Simulation summary

PBE+D3(BJ) gives trigonal ordered WS0.5Se1.5 (P3m1) a calculated widest DOS gap near the Fermi level E_F of 0.817 eV and a calculated gap between the highest occupied and lowest unoccupied levels of 0.817 eV.

DFT (r2SCAN) predicts that rhombohedral NaBr (R-3m) (under +1.5% of biaxial strain in the (111) plane) has a calculated widest DOS gap near the Fermi level E_F of 4.739 eV and a calculated gap between the highest occupied and lowest unoccupied levels of 4.739 eV. Measurements on unstrained NaBr (NaCl structure, Fm-3m) find a band gap of 7.5 eV.

hybrid DFT (HSE06) gives silver incorporated on the titanium sublattice (Ag_{Ti}) in rutile TiO2 (P42/mnm) (1 in 16) a calculated widest DOS gap near the Fermi level E_F of 1.517 eV, a calculated gap between the highest occupied and lowest unoccupied levels of 1.319 eV, a net spin magnetic moment per cell of 1 μB and a max. atomic spin moment m_s of 0.371 μB. When undoped TiO2 (rutile, P42/mnm) is measured, the band gap is 3.0 eV (direct).

DFT-LDA gives nickel incorporated on the silver sublattice (Ni_{Ag}) in monoclinic AgCd2CCl (Pm) (1 in 6) (remark: doubtful) a calculated widest DOS gap near the Fermi level E_F of 0.473 eV.

HSE06@PBE predicts that a neutral molybdenum-on-tungsten antisite (Mo_{W}) in trigonal ordered W0.5Mo0.5S2 (P-3m1) (48-atom cell) has a calculated widest DOS gap near the Fermi level E_F of 1.307 eV and a calculated gap between the highest occupied and lowest unoccupied levels of 1.307 eV. As measured, undoped W0.5Mo0.5S2 (alloy, P63/mmc) has a band gap of 1.4 eV (photoluminescence at ambient conditions).

HSE06@PBE gives tetragonal Hf2GeSiO8 (I-4) a calculated widest DOS gap near the Fermi level E_F of 6.366 eV and a calculated gap between the highest occupied and lowest unoccupied levels of 6.366 eV.

RPBE predicts that antimony incorporated on the tungsten sublattice (Sb_{W}) in hexagonal WMoS2Se2 (P-6m2) (25% Sb) has a calculated widest DOS gap near the Fermi level E_F of 0.235 eV and a calculated gap between the highest occupied and lowest unoccupied levels of 0.000 eV. Measurements on WMoS2Se2 (alloy, P63/mmc) find an optical gap of 1.74 eV (nanostructure, UV-Vis absorbance).

hybrid DFT (HSE06) predicts that CuPt-ordered Ga2PAs (R3m) has a calculated widest DOS gap near the Fermi level E_F of 1.907 eV and a calculated gap between the highest occupied and lowest unoccupied levels of 1.907 eV. In the lab, GaP0.5As0.5 (alloy, F-43m) shows a band gap of 2.05 eV.

DFT (PBE) predicts that Mg2Cd2SeTe3 (Amm2) has a calculated widest DOS gap near the Fermi level E_F of 1.127 eV and a calculated gap between the highest occupied and lowest unoccupied levels of 1.127 eV.

hybrid DFT (HSE06) predicts that trigonal ordered Cd0.5Zn0.5O (P3m1) has a calculated widest DOS gap near the Fermi level E_F of 0.975 eV and a calculated gap between the highest occupied and lowest unoccupied levels of 0.975 eV.

DFT (PBE) predicts that chlorine incorporated on the oxygen sublattice (Cl_{O}) (3-fold site) in orthorhombic ordered Zr0.75Ti0.25O2 (Fmm2) (1 in 16) (remark: doubtful: it relaxed to a cell whose proportions differ from the given one's by over 8%) has a calculated widest DOS gap near the Fermi level E_F of 3.109 eV and a calculated gap between the highest occupied and lowest unoccupied levels of 0.000 eV.

PBE0 gives monoclinic Sr2MgB2S6 (C2/m) a calculated widest DOS gap near the Fermi level E_F of 3.282 eV and a calculated gap between the highest occupied and lowest unoccupied levels of 3.282 eV.

DFT-LDA predicts that a neutral carbon monovacancy (V_{C}) (site 5 of 5) in rhombohedral GeC (R3m) (30-atom cell) has a calculated widest DOS gap near the Fermi level E_F of 0.613 eV and a calculated gap between the highest occupied and lowest unoccupied levels of 0.000 eV.

PBEsol0 predicts that Nb substituting for W in WMoTe4 (P-6m2) (1 in 4) (remark: doubtful: the moment doesn't fit the electron count, so bands are partly filled on this k-mesh) has a calculated widest DOS gap near the Fermi level E_F of 0.838 eV, a calculated gap between the highest occupied and lowest unoccupied levels of 0.000 eV, a net spin magnetic moment per cell of 0.500 μB and a max. atomic spin moment m_s of 0.101 μB.

DFT (PBE) gives tetragonal YScInN3 (I4mm) a calculated widest DOS gap near the Fermi level E_F of 0.681 eV and a calculated gap between the highest occupied and lowest unoccupied levels of 0.681 eV.

DFT (PBEsol) predicts that a neutral S vacancy (next to 4 Cd) in BeCd3S2Se2 (P3m1) (32-atom cell) has a calculated widest DOS gap near the Fermi level E_F of 0.790 eV and a calculated gap between the highest occupied and lowest unoccupied levels of 0.790 eV.

RPBE predicts that rhombohedral TiCoSb (R3m) (under -2% of biaxial strain in the (111) plane (on the ordered crystal's own axes)) has a calculated widest DOS gap near the Fermi level E_F of 1.059 eV and a calculated gap between the highest occupied and lowest unoccupied levels of 1.059 eV.

DFT (PBE) predicts that a neutral beryllium monovacancy (V_{Be}) in rhombohedral CsBe2BO3F2 (R32) (36-atom cell) has a calculated widest DOS gap near the Fermi level E_F of 5.523 eV and a calculated gap between the highest occupied and lowest unoccupied levels of 0.073 eV. As measured, undoped CsBe2BO3F2 (R32) has an optical gap of 8.23 eV (UV absorption edge).

HSE06@PBE gives monoclinic Te2GeO6 (P21/c) a calculated widest DOS gap near the Fermi level E_F of 5.176 eV and a calculated gap between the highest occupied and lowest unoccupied levels of 5.176 eV.

HSE06@PBE predicts that magnesite (MgCO3) (R-3c) has a calculated widest DOS gap near the Fermi level E_F of 7.248 eV and a calculated gap between the highest occupied and lowest unoccupied levels of 7.248 eV.

LAK predicts that hexagonal Zn2Sn3O8 (P63mc) has a calculated widest DOS gap near the Fermi level E_F of 2.220 eV and a calculated gap between the highest occupied and lowest unoccupied levels of 2.220 eV.

SCAN predicts that a neutral silicon monovacancy (V_{Si}) in 3C-SiC (F-43m) (54-atom cell) has a calculated widest DOS gap near the Fermi level E_F of 0.753 eV and a calculated gap between the highest occupied and lowest unoccupied levels of 0.000 eV. Measurements on undoped SiC (3C, F-43m) find a band gap of 2.2 eV (298 K).

HSE06@PBE gives monoclinic La2TaNbO8 (C2) a calculated widest DOS gap near the Fermi level E_F of 5.753 eV and a calculated gap between the highest occupied and lowest unoccupied levels of 5.753 eV.

DFT (r2SCAN) gives Si substituting for N in Li4NH (I41/a) (1 in 10) a calculated widest DOS gap near the Fermi level E_F of 0.979 eV and a calculated gap between the highest occupied and lowest unoccupied levels of 0.750 eV.